DFT results

With HSE, we obtain for Gd2USe5 in Pnma a theoretical E$_g$^dir of 1.56 eV.
Calculations on Cd$_3$TeSe$_2$ in Fdd2, orthorhombic with r2SCAN+rVV10 yield a theoretical E$_g$^dir of 0.97 eV.
Calculations on BaMg$_2$Ga$_2$N$_4$ in Cm, monoclinic with HSE yield a theoretical E$_g$^dir of 3.20 eV.
With HSE, we obtain for TbO(NO3) in Aem2 (remark: 4f levels left out) a theoretical E$_g$^dir of 4.87 eV and a theoretical band-gap energy (incl. SOC) of 4.67 eV.
Calculations on Cs$_3$OCl in Pnma, orthorhombic with HSE yield a theoretical E$_g$^dir of 2.91 eV and a theoretical band-gap energy (incl. SOC) of 2.88 eV.
With HSE, we obtain for PrInO3 in P63cm (remark: 4f levels left out) a theoretical E$_g$^dir of 3.78 eV and a theoretical band-gap energy (incl. SOC) of 3.55 eV.
Calculations on MgHgS$_2$ in P$\bar{4}$m2, tetragonal with r2SCANh yield a theoretical E$_g$^dir of 2.10 eV, a calculated density of 4.98 g/cc and a decomposition energy (negative if stable) of 34 meV per atom.
Calculations on In$_2$(CN$_2$)$_3$ in R$\bar{3}$c, rhombohedral with HSE yield a theoretical E$_g$^dir of 3.39 eV.
With HSE, we obtain for CaTiGeO5 in C2/c a theoretical E$_g$^dir of 4.53 eV and a theoretical band-gap energy (incl. SOC) of 4.48 eV.
Calculations on Cu2HgSnTe2Se2 in C2, no. 5 with HSE yield a theoretical E$_g$^dir of 0.37 eV.
Calculations on La$_2$Ti$_2$SiO$_9$ in C2/m, monoclinic with HSE yield a theoretical E$_g$^dir of 4.27 eV.
In experiments on CdTiO3 (R-3), the band gap is 4.03 eV (film, 174.85 nm, UV-Vis transmission) and the band gap is 3.98 eV (film, 125.07 nm, UV-Vis transmission). Calculations on ilmenite cadmium metatitanate with HSE yield a theoretical E$_g$^dir of 4.76 eV and a theoretical band-gap energy (incl. SOC) of 4.66 eV.
With HSE, we obtain for BaSn$_3$O$_4$ in P$\bar{6}$2c, hexagonal a theoretical E$_g$^dir of 2.56 eV and a theoretical band-gap energy (incl. SOC) of 2.56 eV.
Calculations on MgCdSeS in P3m1, trigonal with HSE yield a theoretical E$_g$^dir of 2.42 eV and a theoretical band-gap energy (incl. SOC) of 2.29 eV.
Calculations on CuGePS in Pca2$_1$, orthorhombic with HSE yield a theoretical E$_g$^dir of 1.56 eV and a theoretical band-gap energy (incl. SOC) of 1.26 eV.
Calculations on CaIn$_2$P$_2$ in P6$_3$/mmc, hexagonal with HSE yield a theoretical E$_g$^dir of 1.29 eV, a calculated density of 4.45 g/cc and a decomposition energy (negative if stable) of -56 meV per atom.
With HSE, we obtain for tetragonal potassium azide in I4/mcm, tetragonal a theoretical E$_g$^dir of 5.57 eV.
With HSE, we obtain for Ag2ZnSiO4 in Pc a theoretical E$_g$^dir of 2.33 eV.
Calculations on ScSCl in Pmmn, orthorhombic with HSE yield a theoretical E$_g$^dir of 3.07 eV.
With HSE, we obtain for Sr$_2$TaN$_3$ in C2/c, monoclinic a theoretical E$_g$^dir of 3.55 eV.
Calculations on Zn$_5$SeS$_4$ in I$\bar{4}$m2, tetragonal with HSE yield a theoretical E$_g$^dir of 3.05 eV and a theoretical band-gap energy (incl. SOC) of 2.97 eV.
Calculations on CuSbS3 in R-3 with HSE yield a theoretical E$_g$^dir of 1.20 eV, a theoretical band-gap energy (incl. SOC) of 1.17 eV, a calculated density of 4.04 g/cc and a decomposition energy (negative if stable) of 56 meV per atom.
With HSE, we obtain for InAsTe3 in R3m a theoretical E$_g$^dir of 0.82 eV.
Calculations on Na$_8$Si$_7$O$_{18}$ in R$\bar{3}$m, rhombohedral with HSE yield a theoretical E$_g$^dir of 6.70 eV.
With HSE, we obtain for MgGa$_2$SiN$_4$ in I$\bar{4}$2m, tetragonal a theoretical E$_g$^dir of 4.37 eV.
Calculations on pyrochlore yttrium dititanate with HSE yield a theoretical E$_g$^dir of 4.52 eV.
Calculations on Ba$_{12}$TiRu$_3$O$_{28}$ in P1, triclinic with HSE yield a theoretical E$_g$^dir of 0.39 eV.
Calculations on MgZnSe2 in Pmn21 with HSE yield a theoretical E$_g$^dir of 2.98 eV and a theoretical band-gap energy (incl. SOC) of 2.86 eV.
With HSE, we obtain for Zn4Se3S in R3m a theoretical E$_g$^dir of 2.53 eV and a theoretical band-gap energy (incl. SOC) of 2.40 eV.
Calculations on wurtzite-derived Mg$_2$SbN$_3$ in Cmc2$_1$, orthorhombic with HSEsol yield a theoretical E$_g$^dir of 2.79 eV, a calculated density of 4.45 g/cc and a decomposition energy (negative if stable) of 33 meV per atom.
Calculations on Cs$_2$Zn$_3$SnP$_4$ in Cm, monoclinic with HSE yield a theoretical E$_g$^dir of 0.82 eV and a theoretical band-gap energy (incl. SOC) of 0.81 eV.
With HSE, we obtain for ZrSnO3 in I4/m a theoretical E$_g$^dir of 2.51 eV.